First-principles data

tetragonal MnZnTe2 (space group No. 115) by GGA-PBEsol (remark: not the ground state; doubtful) => density of states within about 0.2 eV of the Fermi energy 0.151 states/eV per atom, spin polarization P close to the Fermi level -18.16 %
monoclinic NaFeO2 (space group No. 12), uniaxial strain ∥ [001]: -2% by GGA-PBEsol => largest local magnetic moment (spin contribution) 3.621 μB, elastic strain energy 2.422 meV per atom, σ (uniaxial, tension positive) -3.503 GPa [lab value: unstrained NaFeO2 (β, Pna21): ordered moment 4.2 μB (for Fe, 290 K)]
CuPt-ordered In2AsSb (space group No. 160) by GGA-PBEsol => V/N 31.4 Å³/atom
trigonal Hg2SeTe (space group No. 156) by GGA-PBE (remark: without LO-TO splitting) => highest phonon wavenumber at q = 0 (without LO–TO splitting) 147 cm^-1
orthorhombic TaNb3O8 (space group No. 47) by revTPSS (remark: doubtful: it includes the strain energy of another functional's geometry) => ΔH_f -2.50 eV atom⁻¹
rhombohedral Na3Li2CoF8 (space group No. 166) by PBE+U => V/N 12.8 Å³/atom
thortveitite-type Sc2Si2O7, under biaxial strain of -1% in the (001) plane by GGA-PBE => longest center-to-vertex distance in the Sc coordination polyhedron 2.193 Å, strain perpendicular to the (001) plane 0.990 %
trigonal Hg2SSe (space group No. 156) by MACE-MPA-0 (machine-learned potential) (remark: without LO-TO splitting) => highest phonon wavenumber at q = 0 (without LO–TO splitting) 219 cm^-1
monoclinic Hf5NbC6 (space group No. 12), under biaxial strain of -1.2% in the (001) plane by r²SCAN => V/N 12.0 Å³/atom
trigonal InGa3S4 (space group No. 156), uniaxial strain ∥ [1-100]: +3% by MACE-MPA-0+D3(BJ) (machine-learned potential) => V/N 23.5 Å³/atom
orthorhombic ScInN2 (space group No. 33) by WC (remark: doubtful: it includes the strain energy of another functional's geometry) => ΔH_f -1.07 eV atom⁻¹
monoclinic In3Li5O4 (space group No. 12) by MACE-MPA-0 (machine-learned potential) (remark: doubtful: it relaxed to a cell whose proportions differ from the given one's by over 8%) => ΔH_f -1.27 eV atom⁻¹
monoclinic SiGe (space group No. 11), under biaxial strain of -1.2% in the (001) plane by GGA-PBEsol => V/N 21.1 Å³/atom
tetragonal BaPbHf2O6 (space group No. 123) by LDA => ΔH_f -3.40 eV atom⁻¹
tetragonal Rb2CsScF6 (space group No. 87) by GGA-PBEsol => effective mass of electrons 0.51 m_0
GeSiO4 (space group P312) by MACE-MPA-0 (machine-learned potential) => V/N 17.2 Å³/atom
tetragonal ScSi2TaO8 (space group No. 119) by LDA (remark: without LO-TO splitting) => highest phonon wavenumber at q = 0 (without LO–TO splitting) 1050 cm^-1
HgZnSeTe (space group P3m1), -1.5% biaxial strain in the (11-20) plane by rev-vdW-DF2 => V/N 29.6 Å³/atom
trigonal WMoSSe3 (space group No. 156), under biaxial strain of +3% in the (0001) plane, other dimensions fixed by PET-OMat-S+D3(BJ) (machine-learned potential) => elastic strain energy 24.97 meV per atom, mean in-plane stress (negative in compression) 6.494 GPa
tetragonal Be12Fe (space group No. 139), keeping the Be12Ti lattice by GGA-PBE (remark: doubtful) => largest local magnetic moment (spin contribution) 0.295 μB
LaNi2Ge2 (space group I4/mmm) by GGA-PBE => V/N 17.9 Å³/atom
cubic In3GaP4 (space group No. 215) by HSEsol => calculated band gap 1.60 eV [lab value: In0.75Ga0.25P (P63mc): band gap 1.6 eV (nanostructure, 10 K, photoluminescence assigned to band-to-band emission)]
rhombohedral ScYLu2O6 (space group No. 155) by GGA-PBEsol => V/N 13.2 Å³/atom
cubic NbC (space group No. 216) by GGA-PBEsol => ρ 6.329 g/cm3, ⟨d_NN⟩ 2.075 Å, cell parameter a 4.793 Å, ⟨d_NN⟩ (Nb site, 4-fold coordination) 2.075 Å [lab value: NbC (face-centred cubic, Fm-3m): density 7.85 g/cm³]